DFT results

With HSE06, we obtain for monoclinic ZnW₂S₇ [C2] a theoretical band gap E_g of 1.77 eV. With our DFT code (PBEsol), we obtain for Si: silicon with 2 N and 1 H added, in charge state +1, structure e9f8f4 an energy relative to the initial configuration of 0.06 eV. With VASP (PBEsol with hybrid band edges), we obtain for sodium-doped SnS containing 30 mol% SnSe, with a dopant concentration of 10^19.82 cm⁻³, after growth in 10^−2.5 bar of hydrogen at 700 °C and anion share 1 followed by annealing at 275 °C (remark: hydrogen from H2 or its compound with the anion, whichever gives it the lower chemical potential) a log₁₀ of the hole density in cm⁻³ of 19.98, a common logarithm of the compensating charge per cubic centimetre of 15.41, a log₁₀ solid solubility (cm⁻³) of 20.52 and a μ − μ_sat of -0.298 eV. With r2SCAN+rVV10, we obtain for orthorhombic Zn(OH)₂ [P2₁2₁2₁] a formation energy per atom of -1.30 eV atom⁻¹. Experiment gives it a formation enthalpy of -639.06 kJ/mol (epsilon). With our DFT code (PBEsol), we obtain for SiC: 4H-SiC with 3 Si added and 2 C removed, structure 98da6d an energy relative to the initial configuration of 0.00 eV. With r²SCAN, we obtain for interstitial carbon in tetragonal CaPd₉As [P4mm] a single-atom carbon binding energy in the host of -0.24 eV, a change in cell volume induced by one extra carbon atom of 8.1 Å³ and a M_tot(host cell + one C atom) − M_tot(host cell) of 0.00 Bohr magnetons. Calculations on trigonal MgF₂ [P3̄1m] with r²SCAN yield an average volume per atom of 10.7 Å3/atom. When MgF2 (P42/mnm) is measured, the volume is 10.88 Å³/atom (diffraction). Calculations on the (101̄1) facet of hexagonal HfAs [P6̄m2] with r2SCAN+rVV10 yield a surface energy σ of 1.61 J m-2. Calculations on the (1 1 1) facet of cubic Pd₂CuSb [Fm3̄m] with PBE (remark: perhaps lowered by a distortion) yield a surface energy σ of 0.91 J m-2. With our DFT code (LDA), we obtain for the Zr-first Sc₃Si₅-on-Si stack (plane 1 Al occupancy 1/3, N_dop = 3 × 10²⁰ cm⁻³) an electron barrier height of 0.0294 eV, a W_sep of 2.83 J m-2, a depth of the Fermi energy within the bands of the slab itself of 0.00 eV and a log₁₀ ρ_c,p of -8.62 Ω cm². Calculations on tetragonal ReGa [P4/nmm] with PBE yield an average volume per atom of 14.7 Å3/atom. With r2SCAN+rVV10, we obtain for the (301) surface of Rb2PdBr4 [I4/mmm] a surface energy σ of 0.22 J m-2. With PBE, we obtain for SrTh2Pt3 [Cmcm] a net magnetization of 0.00 Bohr magnetons per atom. With PBE, we obtain for the (1 1 1) facet of cubic ZrCu₂Zn [Fm3̄m] a surface energy σ of 1.77 J m-2. With r²SCAN, we obtain for monoclinic Rb₂Si₃B₂O₁₀ [Cc] a formation energy per atom of -2.79 eV atom⁻¹. Calculations on triclinic Hg₄Se₃S₅O₂₈ [P1] with HSE06+D3 yield a formation energy per atom of -0.86 eV atom⁻¹. Calculations on the (0001) facet of hexagonal KY₂Ga₆ [P6/mmm] with PBE yield a surface energy σ of 0.35 J m-2. With HSE06, we obtain for tetragonal Li₂LaGaS₄ [I4̄2m] a formation energy per atom of -1.59 eV atom⁻¹. Calculations on Se in Al28Ga20N48 at +1% strain with HSE (32% exact exchange) yield a formation energy relative to the unstrained binary compounds of 8 meV per cation. Calculations on orthorhombic Cs₃Cu₂I₅ [Pnma] with r2SCAN+rVV10 yield a crystal density of 4.65 g/cm^3, an E_compound − E_competing phases of -5 meV/atom and a cohesive energy of 2.93 eV atom⁻¹. With r²SCAN, we obtain for tetragonal Zr₃AuO [P4/mmm] a net magnetization of 0.00 Bohr magnetons per atom. With PBE, we obtain for the (1 1 0) facet of tetragonal PdTl₂ [I4/mcm] a surface energy σ of 0.40 J m-2. Calculations on 2H-SrNiO₃ with r2SCAN+U yield a net magnetization of 0.00 Bohr magnetons per atom. With r²SCAN, we obtain for α-ZnP₂O₆ a net magnetization of 0.00 Bohr magnetons per atom.